Computed values

MnFeSeTe (Pmm2), sheet, 2 layers
functional: PBE+D3(BJ)
DOS within ~0.2 eV of E_F: 0.524 states/eV per atom
spin polarization near E_F: 32.49 %
maximum spin magnetic moment on a single atom: 2.198 Bohr magnetons

Pt4Te7S (P3), Se substituting for Te (site 2 of 3), 1 in 21
functional: r2SCAN+D3(BJ)
lattice parameter a: 7.927 Å
c: 5.296 Å
⟨d_NN⟩ (dopant site, 3-fold coordination): 2.556 Å
relative change in volume per atom: -0.490 %

PdTeSe(11-20) (P3m1, No. 156), 3.9 Å thick film
functional: r2SCAN meta-GGA
avg. NN distance r_NN: 2.512 Å
separation of the film's two opposite outermost atomic planes: 2.531 Å
closest atom–atom distance: 2.503 Å

A7 Sb(0001), 7.4 Å thick film
functional: DFT (PBE)
remark: doubtful: it includes the strain energy of another functional's geometry
E_surf: 0.1 J/m2

cubic Li3Bi
functional: HSE06@PBE
computed largest E_g near the Fermi energy: 0.814 eV
computed ε(lowest unoccupied) − ε(highest occupied): 0.814 eV
measured: band gap = 0.7 eV (thermal gap)

BiSbTe3 (R3m, No. 160)
functional: r2SCAN+rVV10
computed minimum direct band gap: 0.225 eV

ScRu, (110)-cut slab, thickness ≈ 9 Å, Zr substituted for the outermost Sc
functional: DFT (PBE)
remark: doubtful: the average over energy may be far from the value at the Fermi level itself, and can even change the other way
DOS within ~0.2 eV of E_F: 0.991 states/eV per atom

Sb4SSe3Te2 (Cm, No. 8), freestanding sheet, 1L
functional: DFT-LDA
computed minimum direct band gap: 0.972 eV

Mg3Zn2O5(001) (Immm, No. 71), 7.5 Å thick film
functional: PBEsol+D3(BJ)
computed electronic band gap: 0.9 eV

Mg2ZnO3(001) (Immm, No. 71), 9.1 Å thick film
functional: PET-OMAD-S (machine-learned potential)
E_surf: 2.2 J/m2

rock-salt SrS (Fm-3m), (001) surface, 17.9 Å film
functional: PBE+D3(BJ)
computed electronic band gap: 2.8 eV
measured: bulk SrS (Fm-3m): band gap = 4.1 eV (298 K)

ScIn2AlGa2N6 (Cm, No. 8)
functional: PET-OMat-S (machine-learned potential)
bulk modulus: 145 GPa

ZnSnBr6 (R3, No. 146), freestanding sheet, number of layers: 3
functional: PBE+D3(BJ)
computed minimum direct band gap: 1.931 eV

PbGe7 (P3m1, No. 156), neutral Ge vacancy (site 2 of 7), supercell size: 32 atoms, chemical potential limit: Pb-rich
functional: PET-OMAD-S (machine-learned potential)
E_f: 2.0 eV

BaPbBiSbS6 (Cm, No. 8)
functional: vdW-DF-cx
remark: doubtful: the cell and its end members may not have kept one structure
alloy formation enthalpy from the C2/m parent compounds Ba2BiSbS6 and Pb2BiSbS6: -2.823 meV/atom

Sn4Ge2Se3Te3 (P3m1, No. 156), neutral Te vacancy (site 3 of 3), 36-atom cell, μ_i = μ_i(pure element)
functional: TPSS
remark: doubtful: it includes the strain energy of another functional's geometry
E_f: 2.1 eV

AlN (P-6m2, No. 187), freestanding sheet, number of layers: 3
functional: DFT-LDA
ionization potential: 5.3 eV
measured: AlN (P63mc): ionisation energy = 9.5 eV (air-exposed epitaxial film, unchanged after sputter and anneal, synchrotron ARUPS)

diamond cubic Si(001) (Fd-3m, No. 227), 4.1 Å film with H-terminated surfaces
functional: DFT (PBE)
computed minimum direct band gap: 2.622 eV
measured: bulk Si (diamond, Fd-3m): smallest direct gap = 3.4 eV (approximate)

Sc2Pb (P63/mmc), (10-10) surface, 17.8 Å film
functional: DFT-LDA
work function Φ: 3.8 eV

Y2ScGaAlN5 (Cm, No. 8)
functional: DFT (PBEsol)
E_f: -1.3 eV per atom

1T-TiSe2 (P-3m1, No. 164), freestanding sheet, number of layers: 2
functional: optB86b-vdW
DOS within ~0.2 eV of E_F: 0.287 states/eV per atom

HfZrNbN3 (Imm2), neutral Zr vacancy, 30-atom cell, from the pure elements
functional: r2SCAN meta-GGA
E_f: 2.1 eV

Sc2GaAlN4(11-20) (P3m1, No. 156), 5.0 Å thick film
functional: DFT (PBEsol)
avg. NN distance r_NN: 1.921 Å
separation of the film's two opposite outermost atomic planes: 3.531 Å
closest atom–atom distance: 1.807 Å

In3AuSn (Cm, No. 8)
functional: DFT (PBEsol)
volume: 24 Å³/atom

Cu2S (P43212)
functional: r2SCAN meta-GGA
lattice parameter a: 4.060 Å
c: 10.60 Å
measured: a = 3.996, c = 11.287 Å (diffraction)

MoN (P63/mmc, No. 194), O incorporated on the N sublattice, 1 in every 16 substituted
functional: DFT (PBEsol)
DOS within ~0.4 eV of E_F: 0.445 states/eV per atom

pyrite-type NiS2
functional: r2SCAN meta-GGA
DOS within ~0.4 eV of E_F: 0.741 states/eV per atom

RuO2 (Pa-3), (110) surface, 3.4 Å film
functional: AM05
remark: doubtful: it includes the strain energy of another functional's geometry
E_surf: 1.6 J/m2

Mg4AsBr5 (P-62m, No. 189)
functional: DFT (PBEsol)
bulk modulus: 29 GPa

ScGaN2 (P3m1)
functional: vdW-DF-C09
computed minimum direct band gap: 2.132 eV

hexagonal FeSe(10-10), 6.6 Å thick film
functional: DFT (PBE)
work function Φ: 5.1 eV
measured: FeSe (P4/nmm): work function = 5.05 eV (on the (001) face, by laser photoemission, on a cleaved crystal)

K2BrI (P4/mmm, No. 123)
functional: PBE+rVV10L
remark: doubtful: it includes the strain energy of another functional's geometry
E_f: -1.7 eV per atom